Compound  Symmetry  System  Method  Remark  Result  lab value
PtSnZr2S8  No. 12  biaxially strained by +2.4% in the (100) plane, cell otherwise fixed  GGA-PBE  -  mean distance to the nearest neighbour 2.498 Å; shortest distance from Sn to its first shell of neighbours 2.598 Å; longest distance from Sn to its first shell of neighbours 2.697 Å  -
HfTiCrN3  No. 107  under +4.5% shear between [110] and [001]  r²SCAN  -  net moment 0.38 μB per atom  -
Zr3Ge3N8  No. 166  -  r²SCAN  -  energy of formation -0.73 eV per atom  -
Si2ZrO6  No. 71  -  GGA-PBEsol  -  lowest optical phonon at the zone centre (negative if imaginary) -359.5 cm⁻¹; mean electronic relative permittivity 4.994; long-wavelength refractive index (mean over directions) 2.235  -
alpha-SnSe  Pnma  -  rev-vdW-DF2  doubtful  lattice constant c 4.439 Å  a = 4.19, b = 4.46, c = 11.57 Å (orthorhombic layered, on the paper's own axes)
TaTi3Si4  Pmmm  -  LAK  -  density of states within about 0.2 eV of the Fermi level 0.527 states/eV per atom  -
Ga2Fe9Si  No. 139  -  PET-OMat-S (machine-learned potential)  -  energy of formation -0.16 eV per atom  -
Nb2WCrN2  P4mm  -  GGA-PBE  -  density of states within about 0.2 eV of the Fermi level 0.327 states/eV per atom  -
Co10B4CTe  No. 97  (001) plane strained biaxially by -1%  GGA-PBE  -  net moment 0.21 μB per atom  -
Ti3SiO8  No. 12  lattice parameters set to Ge3SiO8 values  GGA-PBEsol  -  mean electron mass 0.84 electron masses  -
VHfO4  No. 14  -  PBEsol+U  -  largest spin moment on one atom 1.011 μB  -
ordered Sn0.25Si0.75  No. 160  -  r²SCAN  -  theoretical smallest direct gap 0.546 eV  -
ZrTe2 (zirconium ditelluride)  -  two-dimensional crystal, -1.5% in-plane biaxial strain  PET-OMAD-S (machine-learned potential)  -  lowest optical phonon at the zone centre (negative if imaginary) 98.27 cm⁻¹  -
ordered Bi2S1.5Te1.5  -  two-dimensional crystal  GLLB-SC  -  theoretical smallest direct gap 1.358 eV  -
Cr4AlCuS8  No. 216  at 6 GPa  GGA-PBEsol  -  largest spin moment on one atom 3.227 μB  Cr4AlCuS8 (F-43m) at ambient pressure: ordered moment = 2.2 μB (for Cr, 2 K, powder neutron diffraction)
ordered Li0.8Na0.2F  No. 166  -  PET-MAD-S 1.6 (machine-learned potential)  -  volume 8.8 Å³ per atom  -
ordered Ta0.25Nb0.75O2  No. 10  -  PW91  -  density of states within about 0.4 eV of the Fermi level 0.446 states/eV per atom  -
wolframite-type MgWO4  P2/c  +1.6% biaxial strain in the (100) plane  r²SCAN  -  volume 11.1 Å³ per atom  unstrained MgWO4 (P2/c): volume = 10.98 Å³/atom (diffraction)
TaGaCGe  No. 160  -  GGA-PBEsol  doubtful  lattice constant c 21.62 Å  -
Ni8Cr3CdO16  No. 115  -  PBE+U  -  largest spin moment on one atom 2.240 μB  -
GeNiSi  No. 216  biaxially strained by +2% in the (001) plane, cell otherwise fixed  GGA-PBE  -  density of states within about 0.2 eV of the Fermi level 0.365 states/eV per atom; mean Fermi velocity 7.487 10⁵ m/s; energy relative to the unstrained cell 9.447 meV/atom; mean in-plane stress, positive in tension 4.866 GPa  -
rock-salt germanium carbide  -  -  revPBE  doubtful: it includes the strain energy of another functional's geometry  energy relative to the Cm structure 500.7 meV/atom  -
NbNaF3  No. 221  at 12 GPa  vdW-DF-cx  -  volume 13.8 Å³ per atom  -
ScGaO3  No. 161  uniaxially strained by +1.6% along [11-20], zero transverse strain  GGA-PBE  -  mean distance to the nearest neighbour 1.987 Å; shortest distance from O to its first shell of neighbours 1.956 Å; longest distance from O to its first shell of neighbours 2.197 Å  -
AlN  P63/mmc  -  MEAM (force field)  -  volume 9.0 Å³ per atom  AlN (P63mc): volume = 10.43 Å³/atom (diffraction)
MnSe (manganese selenide)  No. 166  (0001) plane strained biaxially by +0.75%  AM05+U  -  largest spin moment on one atom 4.473 μB  -
CsH2PO4  P21/m  -  GGA-PBE  doubtful  hole mass (harmonic mean over directions) 5.632 m_e  -
TiCO4  No. 65  lattice parameters set to TiSiO4 values  GGA-PBE  -  density of states within about 0.2 eV of the Fermi level 0.104 states/eV per atom  -
GaAs (gallium arsenide)  No. 194  -  GGA-PBE  -  density of states within about 0.2 eV of the Fermi level 0.417 states/eV per atom; mean Fermi velocity 8.868 10⁵ m/s  -
Li2TiMoO6  R3  on the lattice of Li2SnMoO6  GGA-PBE  -  lowest optical phonon at the zone centre (negative if imaginary) 144.0 cm⁻¹; mean electronic relative permittivity 5.603; long-wavelength refractive index (mean over directions) 2.367; birefringence (extraordinary less ordinary index) -0.152  -
C3Si  No. 115  -  RPBE  -  volume 8.2 Å³ per atom  -
TaLaCa2O6  No. 25  -  SevenNet-0 (machine-learned potential)  -  lowest optical phonon at the zone centre (negative if imaginary) -144.6 cm⁻¹  -